First-principles data

At the r²SCAN level, scheelite-type scandium vanadate shows a bulk modulus of 175 GPa. Experiment gives ScVO4 (zircon, I41/amd) a bulk modulus of 178 GPa (300 K, high-pressure powder XRD).
According to HSE06, intermetallic NbCr3 (Immm, orthorhombic) has a bulk modulus of 247 GPa.
At the GGA-PBEsol level, intermetallic Sc2RuAg2 (I4/mmm, tetragonal) shows a bulk modulus of 122 GPa.
According to PET-OMAD-S (machine-learned potential), ordered PbS0.8Se0.2 (I4/mmm, tetragonal) has a bulk modulus of 53 GPa.
At the MACE-MPA-0 (machine-learned potential) level, BaBiAsO6 (P312, trigonal) shows a bulk modulus of 81 GPa.
At the GGA-PBEsol level, Li2BaGeSe2S2 (Fmm2, orthorhombic) shows a bulk modulus of 39 GPa.
At the PET-OMat-S (machine-learned potential) level, intermetallic Y3NbRu4 (P4/mmm, tetragonal) shows a bulk modulus of 131 GPa.
At the GGA-PBEsol level, InAl2P2Sb (Cm, monoclinic) shows a bulk modulus of 68 GPa.
According to GGA-PBEsol, Li3SbSeS3 (Cm) has a bulk modulus of 30 GPa.
At the GGA-PBEsol level, Ca5SSe4 (Immm) shows a bulk modulus of 54 GPa.
According to GGA-PBEsol, SrAu2Al3 (P6/mmm) has a bulk modulus of 89 GPa.
According to PET-OMAD-S (machine-learned potential), half-Heusler LiAlSi has a bulk modulus of 67 GPa.
According to PET-OMAD-S (machine-learned potential), ordered In0.4Al0.6As0.8P0.2 (R3m, rhombohedral) has a bulk modulus of 64 GPa.
At the GGA-PBEsol level, Eu3Bi2 (P-3m1) shows a bulk modulus of 33 GPa.
At the GGA-PBEsol level, Hf2TiS3 (hafnium titanium sulfide) (P-62c, hexagonal) shows a bulk modulus of 160 GPa.
According to PET-MAD-S 1.6 (machine-learned potential), BaAs2 (barium arsenide) (C2/c, monoclinic) (remark: doubtful: it relaxed to a cell whose proportions differ from the given one's by over 8%) has a bulk modulus of 38 GPa.
At the MACE-MPA-0 (machine-learned potential) level, TiMo3C2P2 (P3m1, trigonal) shows a bulk modulus of 251 GPa.
According to GGA-PBEsol, CsLiNiF6 (cesium lithium nickel fluoride) (P312, trigonal) has a bulk modulus of 27 GPa.
According to PBEsol+D4, Rb6OTe2 (P-3m1, trigonal) has a bulk modulus of 17 GPa.
At the Stillinger-Weber (force field) level, Hg5Se3Te2 (Imm2) shows a bulk modulus of 47 GPa.
According to PET-OMat-S (machine-learned potential), ordered Hf1.25Zr0.75S (Cm, monoclinic) has a bulk modulus of 130 GPa.
At the PET-MAD-S 1.6+D3(BJ) (machine-learned potential) level, HfS2BrCl (P1) shows a bulk modulus of 22 GPa.
According to PET-OMAD-S (machine-learned potential), W2Se5O (I4/mmm) has a bulk modulus of 98 GPa.
According to PET-OMat-S (machine-learned potential), AgAl2AsSe2 (I-4m2) has a bulk modulus of 55 GPa.
According to SevenNet-l3i5 (machine-learned potential), Cu2AgAl3S6 (copper silver aluminum sulfide) (C2, monoclinic) has a bulk modulus of 76 GPa.
According to GGA-PBEsol, Na4RaP2 (sodium radium phosphide) (R-3m, rhombohedral) has a bulk modulus of 30 GPa.
According to PET-OMat-S (machine-learned potential), RbY2TlTe4 (rubidium yttrium thallium telluride) (P-6m2, hexagonal) has a bulk modulus of 28 GPa.
At the GGA-PBEsol level, intermetallic PdNi2Tl (P4/mmm, tetragonal) shows a bulk modulus of 165 GPa.
According to GGA-PBEsol, intermetallic CaLaAuCu (F-43m, cubic) has a bulk modulus of 62 GPa.
According to GGA-PBEsol, FrFeF6 (francium iron fluoride) (R-3, rhombohedral) has a bulk modulus of 9 GPa.
According to BLYP, RuRhP (ruthenium rhodium phosphide) (F-43m, cubic) has a bulk modulus of 189 GPa.
According to PET-MAD-S 1.6 (machine-learned potential), SnSi4Ge5 (Imm2) has a bulk modulus of 72 GPa.